Simulation summary

formula; space group; system; functional; remark; result; measured
florenskyite (FeTiP); -; -; PBE; -; largest spin moment on one atom 0.000 μB; -
2H-zinc sulfide; -; (11-20)-plane biaxial strain: -1.2%; PET-OMat-S (machine-learned potential); -; volume 19.9 Å³/atom; unstrained ZnS (P63mc): volume 19.81 Å³/atom (diffraction)
SnGe3S4; Pm, monoclinic; at the lattice parameters of SnGe3Se4; PBE; -; electron effective mass 0.34 m_e; -
zinc-blende indium arsenide; -; -; HSEsol; -; computed band gap 0.32 eV; band gap 0.36 eV (cubic, 300 K)
PbSrF4; R-3m, rhombohedral; (0001)-plane biaxial strain: +2%; PBE; -; computed smallest direct gap 4.982 eV; -
MnCoNi2; Pmmm; +0.5% uniaxial strain along [001]; PW91; -; "density of states within about 0.4 eV of the Fermi level 1.188 states/eV per atom; largest spin moment on one atom 2.886 μB"; -
8H-silicon carbide; -; +0.75% uniaxial deformation along [11-20]; HSE06; -; computed band gap 2.61 eV; unstrained SiC (8H, P63mc): band gap 2.86 eV (indirect, exciton gap)
CrTiCN; Cm; +1.5% biaxial strain in the (001) plane, other dimensions held; LDA; -; "density of states within about 0.4 eV of the Fermi level 0.489 states/eV per atom; largest spin moment on one atom 1.397 μB"; -
CuAlO2; P3m1; -; revTPSS; doubtful: it includes the strain energy of another functional's geometry; formation energy -1.59 eV/atom; -
BiVSe4; Cmcm; -; SCAN; -; computed band gap 0.29 eV; -
Fe2GdHo2Ge7; Amm2, orthorhombic; -; PBE+U; -; formation energy -0.54 eV/atom; -
Co6NbTa; P-6m2, hexagonal; -; PET-MAD-S 1.6 (machine-learned potential); -; volume 11.7 Å³/atom; -
NbAlAs2Br2; -; ultrathin sheet; PBE+SOC; doubtful; ionization potential 5.37 eV; -
Ti2Nb3CrN6; P3m1; -2% uniaxial strain along [11-20]; PBEsol; -; "density of states within about 0.4 eV of the Fermi level 0.431 states/eV per atom; spin polarisation near the Fermi level 0.94 %; largest spin moment on one atom 2.178 μB; energy relative to the unstrained cell 4.955 meV/atom; uniaxial stress, positive in tension -7.766 GPa"; -
TiSTe; -; ultrathin sheet, under an in-plane biaxial strain of +2%; PBEsol; -; "mean distance to the nearest neighbour 2.522 Å; height between the outermost atoms 3.051 Å; shortest distance from Te to its first shell of neighbours 2.791 Å; longest distance from Te to its first shell of neighbours 2.791 Å"; -
RuCo2Nb; P4/mmm, tetragonal; -; PBEsol; -; bulk modulus 273 GPa; -